DFT results

DFT-LDA predicts that c-boron nitride has an effective mass of electrons of 0.38 m₀.

r²SCAN predicts that Ti2ZrHfO8 in Cmm2, No. 35 (remark: doubtful: it includes the strain energy of another functional's geometry) has an enthalpy of formation of -3.57 eV atom⁻¹.

GGA-PBEsol predicts that NaIO2Cl2 in Cmcm (remark: doubtful) has a direction-averaged hole mass m_h (harmonic mean) of 2.628 m₀.

GFN1-xTB (tight binding) predicts that Al2PAs in P3m1, No. 156 has an atomic volume of 21.5 Å^3/atom.

CHGNet 0.3.0 (machine-learned potential) predicts that KNiP3O9 in R3 (+1.5% biaxial strain in the (11-20) plane, other dimensions held) has an E(ε) − E(0) of 1.199 meV/atom and a mean biaxial stress (tension positive) of 0.867 GPa.

PET-OMAD-S (machine-learned potential) predicts that SnSi7C8 in P3m1, No. 156 ((0001) in-plane biaxial strain of -1.6%) has an E(ε) − E(0) of 9.319 meV/atom and a mean biaxial stress (tension positive) of -8.845 GPa.

CHGNet 0.3.0 (machine-learned potential) gives SnSiO4 in Cmmm, No. 65 (+3.6% shear, axes [100] and [001]) a lowest zone-center optical phonon frequency (negative if imaginary) of 127.7 cm^-1.

PBE+D3(BJ) predicts that SbGaSe2Te in Cm, No. 8 (+3.6% uniaxial deformation along [001], cell otherwise fixed) (remark: doubtful) has a longest Ga–X distance (X = first-shell neighbor) of 2.872 Å.

DFT-LDA gives ZnHgSe2 in P3m1, No. 156 (constrained to the HgZnS2 lattice) a lowest zone-center optical phonon frequency (negative if imaginary) of -26.88 cm^-1.

PBE+U predicts that SnV5La3O14 in C2, No. 5 has a maximum atom-resolved spin moment of 1.880 μB.

r²SCAN predicts that simple cubic elemental antimony has an atomic volume of 29.2 Å^3/atom. When Sb (Pm-3m) is measured, the volume is 31.55 Å³/atom (diffraction).

r²SCAN predicts that La3Fe5SiO14 in P3 has a maximum atom-resolved spin moment of 4.030 μB.

SevenNet-l3i5 (machine-learned potential) predicts that AlGaSb2 in P-4m2, No. 115 has an atomic volume of 29.9 Å^3/atom.

PBE+D3(BJ) gives BiSbTe3 in R3m, No. 160 (+3% shear, axes [11-20] and [1-100]) an E(ε) − E(0) of 2.707 meV/atom and a shear stress σ_s of 0.876 GPa.

PET-OMat-S (machine-learned potential) gives CdBe3S3Se in R3m, No. 160 an atomic volume of 17.6 Å^3/atom.

GGA-PBE gives Ti3SrBa2O9 in P4mm, No. 99 (-2.4% (001) biaxial strain, out-of-plane dimension fixed) (remark: doubtful) an E(ε) − E(0) of 19.95 meV/atom.